{"compound": "orthorhombic Ti2MoN3", "space_group": "Immm, no. 71", "method": "SevenNet-l3i5 (machine-learned potential)", "GH [GPa]": 75.51, "isotropic Young's modulus in the Voigt–Reuss–Hill (VRH) scheme [GPa]": 206.1}
{"compound": "VW2GeSi5", "space_group": "I4mm", "method": "DFT (PBE)", "cell parameter a [angstrom]": 3.220, "c lattice constant [angstrom]": 23.80, "crystallographic density Dx [g/cm^3]": 8.504, "mean nearest-neighbour (NN) spacing [angstrom]": 2.597}
{"compound": "trigonal Ga2AlN3", "space_group": "P3m1, no. 156", "lab value": "Ga2AlN3 (alloy, P63mc): band gap 4.09 eV (film, photoluminescence peak)", "method": "HSEsol", "calculated energy band gap [eV]": 3.39}
{"compound": "TiNbAlC", "space_group": "P-3m1", "system": "-0.75% biaxial strain in the (0001) plane", "method": "PET-MAD-S 1.6 (machine-learned potential)", "mean atomic volume [Å3/atom]": 14.1}
{"compound": "tetragonal SrO", "space_group": "P4/nmm, no. 129", "lab value": "SrO (Fm-3m): volume 17.01 Å³/atom (diffraction)", "method": "PBE+D3(BJ)", "mean atomic volume [Å3/atom]": 16.7}
{"compound": "monoclinic In8P3As5", "space_group": "P2, no. 3", "method": "GFN1-xTB (tight binding)", "mean atomic volume [Å3/atom]": 27.4}
{"compound": "WMoS2Se2", "space_group": "Cm", "lab value": "WMoS2Se2 (alloy, P63/mmc): optical gap 1.74 eV (nanostructure, UV-Vis absorbance)", "method": "optB88-vdW", "calculated energy band gap [eV]": 0.86}
{"compound": "trigonal In3PAsSb", "space_group": "P3m1, no. 156", "method": "MACE-MPA-0 (machine-learned potential)", "elastic stiffness coefficient c44 [GPa]": 16.00, "polycrystalline Poisson's ratio ν (Hill average)": 0.331, "empirically predicted hardness HV [GPa]": 2.845, "isotropic aggregate VP [km/s]": 3.799, "transverse wave speed cT in a polycrystalline solid [km/s]": 1.911, "Debye temperature derived from elastic moduli [K]": 203.8}
{"compound": "rhombohedral Zr2W2C3", "space_group": "R3m, no. 160", "system": "biaxially strained by -0.5% in the (0001) plane", "method": "WC", "DOS within ~0.2 eV of EF [states/eV per atom]": 0.430}
{"compound": "L12 Ni3Fe", "space_group": "Pm-3m, no. 221", "lab value": "saturation moment per atom 1.2 μB (Cu3Au type, ordered, approximate)", "method": "DFT (r2SCAN)", "magnetization M [μ_B/atom]": 1.33}
{"compound": "trigonal CdZn4S5", "space_group": "P3m1, no. 156", "system": "biaxially strained by -2% in the (0001) plane", "method": "DFT (PBEsol)", "directional harmonic mean hole mass ⟨1/mh*⟩⁻¹ [m_0]": 0.588, "ΔE vs. the undeformed cell [meV/atom]": 7.703, "average in-plane normal stress (+ tensile, − compressive) [GPa]": -2.919}
{"compound": "tetragonal PbZnSTe", "space_group": "P4/mmm, no. 123", "system": "P = 1.5 GPa", "method": "SCAN", "DOS within ~0.2 eV of EF [states/eV per atom]": 0.302, "⟨vF⟩ [10⁵ m/s]": 5.915}
{"compound": "orthorhombic MoCr2Si6", "space_group": "C222, no. 21", "method": "DFT (PBEsol)", "calculated energy band gap [eV]": 0.20}
{"compound": "rhombohedral TiMg", "space_group": "R-3m, no. 166", "method": "DFT (PBE)", "mean atomic volume [Å3/atom]": 19.3}
{"compound": "tetragonal Co2ZrSi2", "space_group": "I4/mmm, no. 139", "method": "DFT (PBE)", "DOS within ~0.2 eV of EF [states/eV per atom]": 0.532}
{"compound": "orthorhombic HfGeTi2O8", "space_group": "Pmm2, no. 25", "system": "[010]–[001] shear strain: +2.25%", "method": "PBE+D3(BJ)", "mean nearest-neighbour (NN) spacing [angstrom]": 1.898, "shortest bond length from Hf to its first coordination sphere [angstrom]": 1.927, "maximum distance from Hf to its first-shell neighbors [angstrom]": 2.029}